Computed values

DFT (PBE) predicts that WC-type VN (11-20) (6.9 Å slab) has an electron work function of 4.09 eV. In experiments on VN (Fm-3m), the work function is 3.56 eV. DFT (PBEsol) predicts that pyrite-type PdSe2 (001) (12.5 Å slab) has an electron work function of 5.00 eV. Measurements on PdSe2 (puckered pentagonal layered, Pbca) find a work function of 4.88 eV (film, 20 layers, Kelvin probe force microscopy). rev-vdW-DF2 predicts that TaTiGe2Si2 (100) (C2, no. 5) (6.4 Å slab) has an electron work function of 4.49 eV. DFT (PBEsol) predicts that FeNi (100) (C2, no. 5) (4.0 Å slab) has an electron work function of 5.03 eV.